monoclinic Cr2F5 (space group C2/c) / r2SCAN+U / crystal density 3.70 g/cm^3
hexagonal GdCu2 (space group P6/mmm) / DFT-PBE / magnetic moment 0.00 μ_B/atom
hexagonal CuNiO2 (space group P6_3/mmc) / DFT-r2SCAN / volume per atom 10.3 Å3/atom
monoclinic Na3BiSnO5 (space group C2/m) / DD-r2SCANH with spin-orbit coupling / DD-r2SCANH minimum direct gap minus fundamental gap 0.20 eV
cubic Rb2TiF6 / DFT-r2SCAN / crystal density 3.51 g/cm^3 / signed distance to the hull of all other phases (positive above) 19 meV per atom / atomisation energy per atom 4.79 eV atom⁻¹; vs lab value: Rb2TiF6 (P-3m1): density 3.6 g/cm³
monoclinic CuFeVO5 (space group C2/c) / a study of an altermagnet's splitting in HSE06 (with r2SCAN's k-mesh correction) (remark: from a coarse k-mesh) / average altermagnetic spin splitting (HSE06) 0.057 eV
LaAuIn (space group P-62m) / DFT-PBE / magnetic moment 0.00 μ_B/atom
trigonal CsBiF6 (space group P3m1) / PBE0 / formation enthalpy -2.28 eV atom⁻¹
orthorhombic NbNiB (111) surface (space group Cmcm), no spin / DFT-r2SCAN / vacuum work function 4.51 eV
monoclinic Ti3Te2S2Cl4 (space group P2/m) / HSEsol / calculated smallest direct gap 0.31 eV / crystal density 3.66 g/cm^3 / signed distance to the hull of all other phases (positive above) 98 meV per atom
tetragonal CsNiICl2 (space group P4/mmm) / r2SCAN+U+rVV10 / volume per atom 27.8 Å3/atom
triclinic NaCo2F6 (space group P1) / r2SCAN+U / calculated VBM–CBM gap 0.86 eV
CaMgRhH5 (space group P42mc) / DFT-r2SCAN / formation enthalpy -0.51 eV atom⁻¹
tetragonal MgCd4TeSe4 (space group I-4) / DFT-r2SCAN / magnetic moment 0.00 μ_B/atom
trigonal Rb2LiIrI6 (space group P-3m1) / DFT-HSE06 / calculated VBM–CBM gap 2.50 eV
palmierite-type Ba3Nb2O8 / r2SCANh / formation enthalpy -3.17 eV atom⁻¹
tetragonal BaRh4B4 (space group P4_2/n) / DFT-PBE / magnetic moment 0.00 μ_B/atom
orthorhombic LaYOs4P4 (space group Cmmm) / DFT-r2SCAN / magnetic moment 0.00 μ_B/atom
LiPbCuO4 (space group Imma) / DFT-HSE06 / calculated smallest direct gap 2.08 eV
rhombohedral EuHfN2 (space group R-3m) / DFT-r2SCAN / largest atom-resolved magnetic moment 6.49 Bohr magnetons / Js 0.00 T / magnitude of the spin polarisation P at the Fermi energy 0.0 % / E(lowest non-FM order) − E(FM) -20 meV per magnetic atom
triclinic MnO(OH)2 (space group P1) / r2SCAN+rVV10 / largest atom-resolved magnetic moment 2.37 Bohr magnetons / Js 0.00 T / E(lowest non-FM order) − E(FM) -20 meV per magnetic atom
KLuOF2 (space group P4/mmm) / DFT-PBE / formation enthalpy -3.22 eV atom⁻¹
cubic AlF3 (space group P4_132) / DFT-r2SCAN / shear modulus μ 59.5 GPa / modulus of elasticity in tension 153 GPa
rhombohedral Gd4O2N2Se (space group R-3m) / DFT-r2SCAN / largest atom-resolved magnetic moment 6.90 Bohr magnetons / Js 0.00 T / E(lowest non-FM order) − E(FM) -3 meV per magnetic atom
FeCrBr4 (space group Pc) / r2SCAN+U+rVV10 / current spin polarization P (maximized over direction) 0.0 % / largest altermagnetic splitting between spin-up and spin-down bands 0.00 eV / average altermagnetic spin splitting 0.000 eV / E(lowest non-altermagnetic order) − E(lowest altermagnetic order) -0.2 meV per magnetic atom
rhombohedral Mn2NI (space group R-3m) / DFT-r2SCAN / volume per atom 16.8 Å3/atom
triclinic CuSeO4·H2O (space group P-1) / r2SCAN+rVV10 / formation enthalpy -0.87 eV atom⁻¹
EuLu2O4 (space group Pnma) / DFT-r2SCAN (remark: the magnetic order is undecided) / largest atom-resolved magnetic moment 6.72 Bohr magnetons / Js 0.00 T / E(lowest non-FM order) − E(FM) 0.0 meV per magnetic atom; vs lab value: saturation moment per atom 1 μB (powder, in a saturating field, 1.8 K, SQUID magnetization to 5 T)
monoclinic TiNb2Ni4Pt3 (space group Cm) / DFT-r2SCAN / excess of the DOS just below EF over the DOS just above EF -6 % / DOS on the side of EF with fewer states 0.43 per eV per atom
cubic LiRhAl2 (space group Fm-3m) / DFT-PBE / shear modulus μ 59 GPa / modulus of elasticity in tension 153 GPa
orthorhombic Mg2TiH6 (space group Immm) / DFT-r2SCAN / crystal density 2.33 g/cm^3 / signed distance to the hull of all other phases (positive above) 38 meV per atom / atomisation energy per atom 2.78 eV atom⁻¹ / electronic density of states at the Fermi level N(EF) 0.01 per eV per atom
EuIrAl2 (space group Cmcm) / DFT-r2SCAN / largest atom-resolved magnetic moment 6.73 Bohr magnetons / Js 0.00 T / magnitude of the spin polarisation P at the Fermi energy 0.0 % / E(lowest non-FM order) − E(FM) -17 meV per magnetic atom